First-principles data

With GFN1-xTB (tight binding), we obtain for rock salt silver monochloride (at 4 GPa) an electron effective mass of 0.67 mₑ. Measurements on AgCl (Fm-3m) at ambient pressure find an electron mass of 0.43 m_e (polaron mass, cyclotron resonance).

Calculations on InY<sub>2</sub>N<sub>3</sub> (P-3m1) (in the unit cell of Sc<sub>2</sub>InN<sub>3</sub>) with optB88-vdW yield an electron effective mass of 0.39 mₑ.

Calculations on rock salt rubidium fluoride (at 2 GPa) with LDA yield an electron effective mass of 0.45 mₑ.

Calculations on ZnCdSe<sub>2</sub> (P-4m2) with PBEsol yield an electron effective mass of 0.07 mₑ.

Calculations on rock salt strontium monosulfide (Fm-3m) (+4.5% shear deformation between [001] and [110]) with PBE+D3 (remark: doubtful) yield an electron effective mass of 0.41 mₑ.

Calculations on cubic BAs (F-43m) (+1.2% biaxial strain in the (111) plane) with PBEsol yield an electron effective mass of 0.30 mₑ.

With PBE, we obtain for bismuth oxyselenide (I4/mmm) (+1.5% biaxial strain parallel to (001)) an electron effective mass of 0.16 mₑ. As measured, unstrained Bi2O2Se (body-centred tetragonal, I4/mmm) has an electron mass of 0.14 m_e (single crystal, in the basal plane, 10 K, ARPES).

Calculations on CaCl2-type CaBr2 (Pnnm) with PBE yield an electron effective mass of 0.84 mₑ.

Calculations on ZnMgO<sub>2</sub> (P-6m2) (-1% biaxial strain parallel to (0001)) with PBEsol+U yield an electron effective mass of 0.28 mₑ.

Calculations on ScAlN2 (R3m) (-1.6% uniaxial strain along [1-100]) with BLYP (remark: doubtful: the k-points may have missed a band edge, or a crossing of bands) yield an electron effective mass of 1.82 mₑ.

Calculations on magnesium germanium nitride (R3m) with r²SCAN+rVV10 yield an electron effective mass of 0.15 mₑ.

Calculations on mercury difluoride (Fm-3m) with r2SCAN yield an electron effective mass of 0.31 mₑ.